We ran HISS+SOC on the (100) surface plane of InGaWO6 [P-421m, tetragonal] (4.7 Å film) and found that its calculated lowest direct bandgap is 4.579 eV.
Experiment gives Ni3V2O8 (Cmce) a band gap of 2.35 eV (Kagome staircase, commensurate antiferromagnetic state, single crystal, 1.6 K, optical absorption) and an ordered moment of 2.28 μB (single crystal, for Ni, 0.1 K, single-crystal neutron diffraction). When kagome-staircase nickel orthovanadate is calculated with HSEsol, the calculated largest gap near EF is 3.343 eV, the calculated gap between the highest occupied and lowest unoccupied levels is 3.343 eV and the highest spin moment of any atom is 1.713 Bohr magnetons.